formula & symmetry & theory & volume [Å³ per atom] & measured \\
\hline
Na2AgI4 & P-1 & r²SCAN+rVV10 & 33.1 & - \\
AuKI2 & I4/mcm, #140 & r2SCAN & 40.3 & - \\
BiKO2 & C2/c, #15 & PBE & 20.3 & volume 18.92 Å³/atom (diffraction) \\
monoclinic FePO4 & P21/c & r²SCAN+U & 14.0 & volume 13.69 Å³/atom (295 K, diffraction) \\
MnLi5O6 & P-3, #147 & r²SCAN+U & 8.7 & - \\
NaZnP & P63/mmc & PBE & 20.6 & - \\
Nb2CuTe4 & P-3m1, #164 & r²SCAN+D4 & 24.2 & - \\
LaKO2 & R-3m, #166 & r2SCAN & 18.6 & volume 18.49 Å³/atom (diffraction) \\